First-principles data

Compound & Symmetry & System & Functional & Remark & Result & experiment \\
\hline
TiTaSi$_2$ & R$\bar{3}$m & - & GGA-PBE & - & enthalpy of formation -0.29 eV per atom & - \\
VTa$_3$O$_{10}$ & Amm2 & - & GGA-PBEsol & - & enthalpy of formation -2.66 eV per atom & - \\
WTiSi$_4$ & Amm2 & -3.6% biaxial strain in the (001) plane, other dimensions held & r²SCAN & doubtful & E$_{strain}$ 47.06 meV/atom & - \\
SnZnSeTe & P3m1 & - & GGA-PBEsol & - & theoretical density 5.202 g/cm^3; average nearest-neighbor distance 2.642 Å; lattice parameter a 4.045 Å; lattice parameter c 8.801 Å; average of the 4 shortest interatomic distances from the Sn site 3.091 Å & - \\
wurtzite ZnS & P63mc & - & HSEsol & - & theoretical E$_{gap}$ 3.15 eV & band gap = 3.91 eV (2H, 2 K, gap at Gamma) \\
tetragonal InHgLa6C2 & P4/mmm, tetragonal & - & SevenNet-0 (machine-learned potential) & - & G$_{VRH}$ 19.96 GPa; VRH-averaged elastic modulus E 53.84 GPa; C11 97.34 GPa; C12 40.33 GPa; C13 40.46 GPa; C33 97.62 GPa & - \\
Zn$_2$GeTe$_3$ & P3m1 & - & PET-MAD-S 1.6 (machine-learned potential) & doubtful: it includes the strain energy of another functional's geometry & enthalpy of formation -0.31 eV per atom & - \\
MgAl2O4 & R3m & -0.5% biaxial strain in the (0001) plane & LAK & - & mean atomic volume 9.4 Å3/atom & unstrained MgAl2O4 (Fd-3m): volume = 9.45 Å³/atom (diffraction) \\